Within PBE, FeCoPd (No. 25) is found to have a volume of 13 Å3/atom.

sodium tetrathiotantalate (No. 217) was studied in revTPSS, where its volume equals 23 Å3/atom.

Within PBEsol, HfNb2N3 (No. 164) is found to have a volume of 11 Å3/atom.

NaFeMnO4 (No. 74) (uniaxially strained by +1.5% along [001]) was studied in LAK (remark: doubtful: the cell may not be fully relaxed), where its volume equals 11 Å3/atom.

In experiments on unstrained InNbO4 (P2/c), the volume is 11.96 Å³/atom (diffraction). Within LDA, InNbO4 (Cmmm) (-1% biaxial strain in the (001) plane) is found to have a volume of 12 Å3/atom.

Cd2SeTe (No. 156) was studied in PBE, where its volume equals 33 Å3/atom.

W3ReS8 (No. 25) was studied in PBE+D3(BJ), where its volume equals 17 Å3/atom.

Within MACE-MPA-0 (machine-learned potential), Ba4Hf3ZrO10S2 (P4mm) (+2% biaxial strain in the (001) plane) is found to have a volume of 17 Å3/atom.

Within PBEsol, HfRhGe (No. 189) is found to have a volume of 16 Å3/atom.

Within LDA, Mg2GeSiN4 (No. 7) is found to have a volume of 11 Å3/atom.

In the lab, unstrained GdCo3B2 (P6/mmm) shows a volume of 11.29 Å³/atom (diffraction). Within PBEsol, GdCo3B2 (No. 191) (uniaxially strained by +1.5% along [0001]) is found to have a volume of 11 Å3/atom.

Within GFN1-xTB (tight binding), SnGe13 (No. 8) (biaxially strained by -2% in the (010) plane) is found to have a volume of 24 Å3/atom.

Within LDA, 1T-hafnium disulphide (No. 164) (biaxially strained by +1.5% in the (0001) plane) is found to have a volume of 21 Å3/atom.

CdAgCu (No. 74) (biaxially strained by -2% in the (010) plane) was studied in PBEsol, where its volume equals 16 Å3/atom.

Experimentally, AsS (P21/c) has a volume of 24.94 Å³/atom (293 K, diffraction). Within r2SCAN+D3(BJ), arsenic monosulfide (No. 194) is found to have a volume of 18 Å3/atom.

Within SevenNet-l3i5 (machine-learned potential), Hf2Cd (No. 139) is found to have a volume of 22 Å3/atom.

Pt4Se7Te (No. 8) (biaxially strained by -2.4% in the (001) plane) was studied in rev-vdW-DF2, where its volume equals 21 Å3/atom.

Within PBEsol, InAl4N5 (No. 166) (biaxially strained by -1.5% in the (0001) plane) is found to have a volume of 9 Å3/atom.

In the lab, Cs2NaFeF6 (Fm-3m) shows a volume of 16.68 Å³/atom (diffraction). Within SevenNet-l3i5 (machine-learned potential), Cs2NaFeF6 (No. 225) is found to have a volume of 17 Å3/atom.

Measurements on unstrained LiTaO3 (R3c) find a volume of 10.57 Å³/atom (293 K, diffraction). Within PBE, lithium tantalate (No. 15) (biaxially strained by -2% in the (100) plane) is found to have a volume of 12 Å3/atom.

Within SevenNet-0 (machine-learned potential), Pb2ZrSnO6 (No. 87) is found to have a volume of 14 Å3/atom.

HfSnO4 (No. 166) was studied in SevenNet-l3i5 (machine-learned potential), where its volume equals 11 Å3/atom.

Within PBEsol, In3BN4 (Pm) is found to have a volume of 13 Å3/atom.

WMoS2Te2 (Pm) (-0.8% uniaxial strain along [010]) was studied in PBE+D3(BJ), where its volume equals 21 Å3/atom.